Compound & Symmetry & System & measured & Theory & Remark & V/N [Å^3/atom] \\
\hline
Li8PbO6 & R-3 & -2% biaxial strain in the (11-20) plane & unstrained Li8PbO6 (R-3): volume 9.24 Å³/atom (diffraction) & MACE-MPA-0 (machine-learned potential) & - & 9 \\
MgCl₂ (magnesium chloride) & P4₂/mnm, #136 & -2% (001) biaxial strain & unstrained MgCl2 (P-3m1): volume 22.68 Å³/atom (diffraction) & GGA-PBE & - & 22 \\
ordered Sn₀.₇₅Si₀.₂₅O₂ & Cmmm, #65 & +3% uniaxial deformation along [001] & - & SevenNet-0 (machine-learned potential) & - & 11 \\
ordered In₀.₅Ga₀.₅P & P4̄m2, #115 & - & - & GFN1-xTB (tight binding) & - & 24 \\
Li₇Mg intermetallic & P6̄m2, #187 & +2.4% (0001) biaxial strain & - & MEAM (force field) & - & 21 \\
Ti3V3C2N4 & C2/m & -2.4% biaxial strain in the (001) plane & - & GFN1-xTB (tight binding) & - & 8 \\
ordered Sn₀.₈₇₅Si₀.₁₂₅ & P3m1, #156 & - & - & GGA-PBEsol & - & 33 \\
ordered Ge₀.₂₅Si₀.₇₅O₂ & C2/m, #12 & - & - & r2SCAN+D3(BJ) & - & 8 \\
AlYLu2O6 & R32 & - & - & GGA-PBEsol & - & 13 \\
Ba₄PbTi₅O₁₅ (barium lead titanium oxide) & P4/mmm, #123 & +1.5% (001) biaxial strain & - & PET-MAD-S 1.6 (machine-learned potential) & - & 13 \\
Be3CS & P3m1 & -2.4% biaxial strain in the (0001) plane & - & PBE+D3(BJ) & - & 10 \\
alpha-Fe & - & - & volume 11.78 Å³/atom (298 K, diffraction) & GGA-PBEsol & - & 11 \\
L12 HfRh₃ & - & -1.2% (001) biaxial strain & unstrained HfRh3 (Pm-3m): volume 14.96 Å³/atom (diffraction) & GGA-PBEsol & - & 15 \\
TiSi5C6 & P3m1 & - & - & PET-OMat-S (machine-learned potential) & - & 11 \\
SrRuO3 & Imma & -0.75% biaxial strain in the (001) plane & unstrained SrRuO3 (Pnma): volume 12.08 Å³/atom (diffraction) & GGA-PBE & - & 12 \\
CdSn₃S₄ (cadmium tin sulfide) & P4mm, #99 & - & - & rev-vdW-DF2 & - & 25 \\
ordered In₀.₅Al₀.₅Sb & P4̄m2, #115 & - & - & LDA & - & 31 \\
Re₂OsB₂ (rhenium osmium boride) & P4/mbm, #127 & - & - & GGA-PBEsol & - & 11 \\
Rb₂SrSnIBr₅ & Pmmm, #47 & - & - & LDA & - & 39 \\
ZnSiN₂ & P3m1, #156 & P = 3 GPa & - & PET-OMAD-S (machine-learned potential) & - & 10 \\
PbSi4C5 & R3m & +2.4% biaxial strain in the (0001) plane & - & PBE+D3 & - & 12 \\
Sc₃Ta₃Al₂N₂ (scandium tantalum aluminum nitride) & Amm2, #38 & +2% uniaxial deformation along [100] & - & GGA-PBEsol & - & 15 \\
IrNiSi₂ (iridium nickel silicide) & P4mm, #99 & - & - & RPBE & - & 13 \\
YScAl₄N₆ (yttrium scandium aluminum nitride) & Cm, #8 & - & - & PET-OMAD-S (machine-learned potential) & - & 12 \\
Ag₄CuAl₅ intermetallic & P6̄m2, #187 & -0.75% uniaxial deformation along [0001] & - & EAM (force field) & doubtful: it relaxed to a cell whose proportions differ from the given one's by over 8% & 16 \\
Ti₃ReS₅Se₃ & P3m1, #156 & - & - & r2SCAN+D3(BJ)-ATM & - & 20 \\
TaWB₄ (tantalum tungsten boride) & P6̄m2, #187 & - & - & GGA-PBE & - & 10 \\
CaAuAs (calcium gold arsenide) & P6₃/mmc, #194 & - & - & SevenNet-0 (machine-learned potential) & - & 23 \\
pyrite-type SnO2 & Pa-3 & at 4 GPa & SnO2 (P42/mnm) at ambient pressure: volume 11.91 Å³/atom (diffraction) & GGA-PBE & - & 11 \\
Sc₃Ta₃Bi₂ intermetallic & Amm2, #38 & P = 2 GPa & - & PET-OMAD-S (machine-learned potential) & - & 20 \\
AgInTeSe & I212121 & - & - & GGA-PBE & - & 32 \\
TaNb₂P₃ (tantalum niobium phosphide) & Cm, #8 & -1.5% uniaxial deformation along [010] & - & GGA-PBEsol & - & 15 \\